{"formula": "GeHf2O6", "sg": "No. 21", "xc": "DFT-HSE06", "calculated smallest direct gap [eV]": 5.990}
{"formula": "CaCuO2", "sg": "No. 123", "xc": "DFT-PBEsol", "volume [Å³/atom]": 11.5}
{"formula": "Li2SrGeS4", "sg": "I-42m", "case": "+1.6% biaxial strain in the (001) plane", "experimental value": "unstrained Li2SrGeS4 (I-42m): volume = 20.73 Å³/atom (293 K, diffraction)", "xc": "DFT (LDA)", "volume [Å³/atom]": 20.0}
{"formula": "3R-tungsten(IV) sulfide", "experimental value": "optical gap = 2.07 eV (3R)", "xc": "GW (G₀W₀@PBEsol)", "calculated band gap [eV]": 1.29}